1. La2PtSi2 [Cm]: r²SCAN mean atomic volume 23.8 Å^3/atom
2. BGaMn [Cmmm, no. 65]: r²SCAN mean atomic volume 11.6 Å^3/atom
3. CsOH·3H2O [Cm, no. 8]: r2SCAN+rVV10 mean atomic volume 9.8 Å^3/atom; vs observed: CsH7O4 (P21/c): volume 10.76 Å³/atom (diffraction)
4. BaV3S6Cl2 [P321]: r2SCAN+rVV10 theoretical E_g 0.17 eV
5. Cr5LiS8 [P-1, no. 2]: r²SCAN mean atomic volume 16.7 Å^3/atom
6. GaInTe4Zn [I-4, no. 82]: HSE06 theoretical minimum direct band gap 1.80 eV, density 5.54 g cm⁻³
7. Al2SSi [Pna21, no. 33]: r²SCAN net magnetization 0.00 Bohr magnetons per atom
8. Pa2Co3Si [P63/mmc]: r²SCAN density 12.62 g cm⁻³, E_hull (compound itself excluded from the hull) -61 meV per atom, cohesive energy of the solid 5.75 eV per atom, DOS(E_F) 0.37 per eV per atom